r²SCAN gives monoclinic PbB₆O₁₀ (space group C2, monoclinic) a volume per atom of 11 Å³/atom.
r2SCAN+U predicts that tetragonal Mn₂MoO₆ (space group P4₂/mnm, tetragonal) has a heat of formation of -1.9 eV per atom.
r²SCAN predicts that 1T-hafnium(IV) selenide (space group P3̄m1, trigonal) has a heat of formation of -1.6 eV per atom.
PBEsol, harmonic gives monoclinic ScCoH₆ (space group C2/c, monoclinic) a lowest zone-centre optic phonon wavenumber calculated with PBEsol (negative when imaginary) of 78 cm⁻¹, a highest Γ-point phonon frequency without LO-TO splitting (PBEsol) of 1965 cm⁻¹, a PBEsol-calculated frequency of the lowest-lying cell-doubling phonon (negative for an unstable mode) of 59 cm⁻¹, a most negative phonon frequency (PBEsol, 0 if no imaginary modes) of 0 cm⁻¹, a maximum phonon frequency (PBEsol) of 1966 cm⁻¹ and a mean vibrational frequency calculated with the PBEsol functional of 885 cm⁻¹.
B3LYP gives spinel manganese(IV) oxide a maximum local magnetic moment of 2.59 μ_B, a volume magnetization μ_0M of 0.00 T and an energy by which FM order is favored over the best competing order of -10 meV per magnetic atom. When MnO2 (rutile, P42/mnm) is measured, the ordered moment is 2.34 μB (for Mn, neutron scattering).
r2SCAN+rVV10 gives orthorhombic Hf₂Zr₃SnSb₃ (space group Cmcm, orthorhombic) a density of 9.45 g cm⁻³, an E_hull (compound itself excluded from the hull) of 13 meV per atom, a cohesive energy of the solid of 5.49 eV per atom and a density of states at the Fermi level of 0.56 per eV per atom.
r2SCAN+rVV10 gives monoclinic GdI₂Br (space group C2/m, monoclinic) a density of 4.93 g cm⁻³, an E_hull (compound itself excluded from the hull) of 18 meV per atom and a cohesive energy of the solid of 3.92 eV per atom.
r2SCAN+rVV10 predicts that TlMgPS4 (space group C2/m) has a density of 3.93 g cm⁻³, an E_hull (compound itself excluded from the hull) of 23 meV per atom and a cohesive energy of the solid of 3.63 eV per atom.
GGA-PBE gives tetragonal U₂OsC₂ (space group I4/mmm, tetragonal) a heat of formation of -0.2 eV per atom.
HSE gives CsAg2PS4 (space group I-42m) a theoretical minimum direct band gap of 2.91 eV.
r2SCAN+rVV10 predicts that YAgTe2 (space group Fd-3m) has a volume per atom of 29 Å³/atom.
GGA-PBE gives tetragonal Er₂Yb₃Mg₄ (space group I4mm, tetragonal) a density of 6.09 g cm⁻³, an E_hull (compound itself excluded from the hull) of 16 meV per atom and a density of states at the Fermi level of 1.24 per eV per atom.
r2SCAN+U+rVV10 predicts that monoclinic Mn₃O₄(OH)₂ (space group C2/m, monoclinic) has a density of 4.50 g cm⁻³ and an E_hull (compound itself excluded from the hull) of 12 meV per atom.
r2SCAN+rVV10 gives monoclinic FeBr₂·2H₂O (space group C2/m, monoclinic) a maximum local magnetic moment of 3.35 μ_B, a volume magnetization μ_0M of 0.00 T and an energy by which FM order is favored over the best competing order of -5 meV per magnetic atom.
r²SCAN gives ZrNbNi2Ga2 (space group P-62m) a shear elastic modulus of 83 GPa and an E-modulus of 214 GPa.
r²SCAN gives monoclinic NaNbSi₂O₆ (space group C2/c, monoclinic) a net spin moment of 0.0 Bohr magnetons per atom.
HSE gives monoclinic Li₄Ti₃O₈ (space group P2, monoclinic) a theoretical minimum direct band gap of 3.84 eV.
r²SCAN gives hexagonal ZrTlB (space group P6̄m2, hexagonal) a volume per atom of 17 Å³/atom.
r2SCAN+U predicts that tetragonal Fe₂O(PO₄) (space group I4₁md, tetragonal) has a net spin moment of 0.0 Bohr magnetons per atom.
the RPA on the volume (on PBEsol's orbitals) gives Li6BeO4 (space group P42/nmc) a V_0 (RPA) of 7.84 Å³/atom.
DD-r2SCANH with spin-orbit coupling gives tetragonal Ba₂SnP₄ (space group I4̄2d, tetragonal) an offset of the lowest direct gap above the band gap computed with DD-r²SCANH of 0.31 eV.
r2SCAN+U predicts that monoclinic diiron trioxide (space group C2, monoclinic) has a volume per atom of 10 Å³/atom. When Fe2O3 (R-3c) is measured, the volume is 10.06 Å³/atom (diffraction).
r²SCAN gives orthorhombic CaCo₂Ni₃P₃ (space group Cmcm, orthorhombic) (no spin) a density of 6.17 g cm⁻³, a cohesive energy of the solid of 4.69 eV per atom and a density of states at the Fermi level of 0.36 per eV per atom.
HSE predicts that LiMg3Pt2As (space group Cmme) has a theoretical energy band gap of 0.0 eV.
GGA-PBE predicts that K2NaGaF6 (space group Fm-3m) has a volume per atom of 15 Å³/atom.
r²SCAN gives tetragonal NpFe₄Al₈ (space group I4/mmm, tetragonal) a volume per atom of 15 Å³/atom.
r²SCAN predicts that rhombohedral LiCaN (space group R3̄m, rhombohedral) has a density of 2.53 g cm⁻³ and a cohesive energy of the solid of 3.49 eV per atom.
r²SCAN gives tetragonal La₂CoO₂Se₂ (space group P4₂/nmc, tetragonal) a density of 6.13 g cm⁻³, an E_hull (compound itself excluded from the hull) of 2 meV per atom and a cohesive energy of the solid of 5.84 eV per atom.
r²SCAN gives V2IrB2 (space group P4/mbm) a net spin moment of 0.1 Bohr magnetons per atom.
HSE predicts that monoclinic CsCuP₂S₆ (space group C2, monoclinic) has a theoretical energy band gap of 2.5 eV.
r2SCAN+U gives orthorhombic chromium orthoborate (space group Pnma, orthorhombic) (element: Li) an average binding energy E_b of Li in the voids of the host lattice of 1.17 eV per atom, an average open-circuit voltage (OCV) for Li insertion of 1.17 V, a volumetric strain ΔV/V_0 due to filling with Li of 32.5 %, a number of Li atoms inserted per formula unit of 1 and an energy above the convex hull of competing phases when fully loaded with lithium of 141 meV per atom.
r²SCAN predicts that tetragonal Ba₅Pd₂Pb (space group I4/mcm, tetragonal) has a volume per atom of 38 Å³/atom.